Formula; Symmetry; Theory; Remark; E_f [eV/atom]; observed
Ga₆P₂As₃Sb; P-4m2, tetragonal; PET-OMAD-S+D3(BJ) (machine-learned potential); -; -0.25; -
Ru₂Si; P-62m, hexagonal; AM05; -; -0.35; -
CoPS; Pmn21; RPA@r2SCAN; -; -0.63; -
Ca2Pt3Rh; R-3m; PET-OMAD-S (machine-learned potential); -; -0.81; -
Rb₃KN₄F₂; Cm, monoclinic; PET-MAD-S 1.6 (machine-learned potential); -; -1.27; -
ordered In₀.₅Ga₀.₅Bi; I-42d, tetragonal; HSE06; doubtful: it includes the strain energy of another functional's geometry; -0.05; -
LaHgBiO; P4/nmm, tetragonal; r2SCAN+rVV10; doubtful: it includes the strain energy of another functional's geometry; -1.74; -
ScPdAgZn; F-43m, cubic; LAK; -; -0.40; -
Ti2N; P63/mmc; r2SCAN; -; -1.02; Ti2N (P42/mnm): formation enthalpy = -397.4 kJ/mol (handbook value quoted as experimental)
Zr₃O; R-3c, rhombohedral; r2SCAN+D3(BJ)-ATM; -; -1.55; -
Ba₂SrRuSe₆; R-3, rhombohedral; PBEsol; -; -1.06; -
ZrTi₂NbGe₂; P4mm, tetragonal; r2SCAN; -; -0.68; -
ordered Zr₀.₅Ti₀.₅Te₃; Pm, monoclinic; r2SCAN+rVV10; -; -0.71; -
ZrCo4Cu; F-43m; AM05; doubtful: it includes the strain energy of another functional's geometry; -0.16; -
Al₃NPSb; P3m1, trigonal; LDA; -; -0.39; -
Sr₂Na₂AsPO₈; Amm2, orthorhombic; r2SCAN+D3(BJ); doubtful: it includes the strain energy of another functional's geometry; -2.57; -
As₂S₂Te; R3m, rhombohedral; LAK; doubtful: it includes the strain energy of another functional's geometry; 0.06; -
Fr₂AgGaF₆; Fm-3m, cubic; HSE06; -; -2.52; -
Au₂InSn; R3m, rhombohedral; HSE06; -; -0.05; -
BeCuF4; P21/c; PBEsol; -; -2.19; -
Ti2Ru2C3N; Cmmm; BEEF-vdW; -; -0.15; -
La₂CoNiSe₆; R-3, rhombohedral; PBEsol; -; -1.07; -
BaCdAu₂Ga; I-4m2, tetragonal; r2SCAN+D3(BJ)-ATM+SOC; -; -0.56; -
Ni₂CuAl; Pmmm, orthorhombic; HSE06; doubtful: it includes the strain energy of another functional's geometry; -0.36; Ni2CuAl (alloy, Pm-3m): formation enthalpy = -155.6 kJ/mol, or -0.4032 eV/atom (high-temperature direct reaction calorimetry)